{"formula": "Hg6S2Se3Te", "sg": "P3m1", "xc": "MACE-MPA-0 (machine-learned potential)", "shear modulus (Hill average) [GPa]": 13.18, "Young's modulus (Hill average) [GPa]": 35.64, "elastic constant C11 [GPa]": 57.94, "elastic constant C12 [GPa]": 33.63, "elastic constant C13 [GPa]": 27.28, "elastic constant C33 [GPa]": 70.12}
{"formula": "AlIn2YN4", "sg": "Pm", "xc": "PET-OMAD-S (machine-learned potential)", "shear modulus (Hill average) [GPa]": 49.44, "Young's modulus (Hill average) [GPa]": 132.4, "Poisson's ratio (Hill average)": 0.339, "longitudinal speed of sound in a polycrystal [km/s]": 5.957, "transverse speed of sound in a polycrystal [km/s]": 2.940, "elastic Debye temperature [K]": 402.3}
{"formula": "Nb2TaPdSi4", "sg": "Pm", "xc": "PET-OMat-S (machine-learned potential)", "shear modulus (Hill average) [GPa]": 52.50, "Young's modulus (Hill average) [GPa]": 142.3, "Poisson's ratio (Hill average)": 0.356, "longitudinal speed of sound in a polycrystal [km/s]": 5.480, "transverse speed of sound in a polycrystal [km/s]": 2.593, "elastic Debye temperature [K]": 347.9}
{"formula": "ZnSe", "xc": "PW91", "shear modulus (Hill average) [GPa]": 27.76, "Young's modulus (Hill average) [GPa]": 71.79, "elastic constant C11 [GPa]": 81.21, "elastic constant C12 [GPa]": 46.23, "elastic constant C44 [GPa]": 37.82, "measured": "shear modulus = 29.1 GPa, Young's modulus = 67 GPa (polycrystal, standard CVD), C11 = 82.6 GPa (cubic), C12 = 50.6 GPa (zinc blende), C44 = 44.05 GPa (single crystal)"}
{"formula": "simple cubic Sn", "xc": "PET-OMAD-S (machine-learned potential)", "shear modulus (Hill average) [GPa]": 15.55, "Young's modulus (Hill average) [GPa]": 42.24, "elastic constant C11 [GPa]": 120.5, "elastic constant C12 [GPa]": 14.08, "elastic constant C44 [GPa]": 4.51, "measured": "Sn (I41/amd): Young's modulus = 55 GPa (polycrystal, rolled); Sn (body-centred tetragonal, I41/amd): shear modulus = 19 GPa"}
{"formula": "vacancy-ordered double perovskite Cs2SnCl6", "sg": "Fm-3m", "xc": "DFT (PBEsol)", "shear modulus (Hill average) [GPa]": 6.11, "Young's modulus (Hill average) [GPa]": 15.48, "elastic constant C11 [GPa]": 17.22, "elastic constant C12 [GPa]": 7.93, "elastic constant C44 [GPa]": 7.34}
{"formula": "MgHg4S5", "sg": "I-4m2", "xc": "DFT (PBEsol)", "shear modulus (Hill average) [GPa]": 16.01, "Young's modulus (Hill average) [GPa]": 44.06, "elastic constant C11 [GPa]": 88.11, "elastic constant C12 [GPa]": 38.94, "elastic constant C13 [GPa]": 53.41, "elastic constant C33 [GPa]": 67.97}
{"formula": "Nb2CaO6", "sg": "Fm-3m", "xc": "SevenNet-0 (machine-learned potential)", "shear modulus (Hill average) [GPa]": 91.56, "Young's modulus (Hill average) [GPa]": 236.2, "elastic constant C11 [GPa]": 413.2, "elastic constant C12 [GPa]": 74.46, "elastic constant C44 [GPa]": 59.10, "Poisson's ratio (Hill average)": 0.290}
{"formula": "NaH", "sg": "Fm-3m", "xc": "DFT (PBEsol)", "shear modulus (Hill average) [GPa]": 20.43, "Young's modulus (Hill average) [GPa]": 47.80, "elastic constant C11 [GPa]": 47.79, "elastic constant C12 [GPa]": 12.29, "elastic constant C44 [GPa]": 22.45}
{"formula": "Al3NP2", "sg": "P3m1", "xc": "DFT (PBE)", "shear modulus (Hill average) [GPa]": 47.60, "Young's modulus (Hill average) [GPa]": 122.8, "elastic constant C11 [GPa]": 155.8, "elastic constant C12 [GPa]": 65.91, "elastic constant C13 [GPa]": 54.49, "elastic constant C33 [GPa]": 223.2}
{"formula": "Bi2O2BrI", "sg": "P4mm", "xc": "PBE+D3(BJ)", "shear modulus (Hill average) [GPa]": 23.57, "Young's modulus (Hill average) [GPa]": 58.44, "elastic constant C11 [GPa]": 109.6, "elastic constant C12 [GPa]": 48.77, "elastic constant C13 [GPa]": 19.68}
{"formula": "ordered In0.75Ga0.25P", "sg": "P-43m", "xc": "PET-OMat-S (machine-learned potential)", "shear modulus (Hill average) [GPa]": 33.57, "Young's modulus (Hill average) [GPa]": 85.43, "elastic constant C11 [GPa]": 92.25, "elastic constant C12 [GPa]": 47.78, "elastic constant C44 [GPa]": 44.25, "Poisson's ratio (Hill average)": 0.273}